r²SCAN run on ZrTi2C [P63/mmc] finished: crystal density = 5.26 g/cm³, decomposition energy (negative if stable) = 44 meV/atom, cohesive energy = 6.19 eV per atom, density of states at the Fermi energy = 0.48 per eV per atom
r²SCAN run on CaGdTiNbO6 [Cc] finished: mean atomic volume = 12.0 Å³/atom
HSE run on CsMn4AsS3 [Cmcm] finished: enthalpy of formation = -1.05 eV per atom
r²SCAN+rVV10 run on Sn3As2 [R-3m], no spin finished: enthalpy of formation = -0.01 eV per atom
HSE run on chalcopyrite CuAlS2 [I-42d] finished: theoretical minimum direct band gap = 3.16 eV; vs measured: band gap = 3.49 eV (300 K, optical)
r²SCAN+U run on NiFeHfO5 [P21/c] finished: crystal density = 7.05 g/cm³, decomposition energy (negative if stable) = 73 meV/atom
r²SCAN run on molybdenum iron boride [P-6m2] finished: shear modulus G = 125 GPa, Young's modulus of elasticity = 316 GPa
r²SCAN run on SrAu4S3 [R-3c] finished: crystal density = 8.88 g/cm³, cohesive energy = 3.70 eV per atom, density of states at the Fermi energy = 0.174 per eV per atom